compound & space group & case & experimental value & theory & calculated band gap E$_g$ [eV] \\
\hline
SiSn & F-43m & +1.5% biaxial strain in the (111) plane, other dimensions held & - & SCAN0 & 1.60 \\
Mg$_2$Hg$_4$SSe$_5$ & P3m1, No. 156 & (0001) in-plane biaxial strain of -3%, no out-of-plane cell relaxation & - & ωB97X & 4.63 \\
WMn$_2$AlB$_4$ & Pmmm, No. 47 & - & - & HSE12s & 0.00 \\
Sc$_3$Ag$_2$ & I4/mmm, No. 139 & - & - & WC & 0.00 \\
Mg$_3$AuIn$_2$ & P4/mmm, No. 123 & - & - & LDA & 0.00 \\
AlGa$_6$As$_7$ & R3m, No. 160 & - & - & HSE06 & 1.45 \\
Ru$_3$Ni$_2$Cu & P3m1, No. 156 & - & - & LDA (VWN) & 0.00 \\
vacancy-ordered double perovskite Cs$_2$PtI$_6$ & - & - & optical gap = 1.3 eV (powder, UV-vis-NIR with integrating sphere) & r2SCAN & 0.74 \\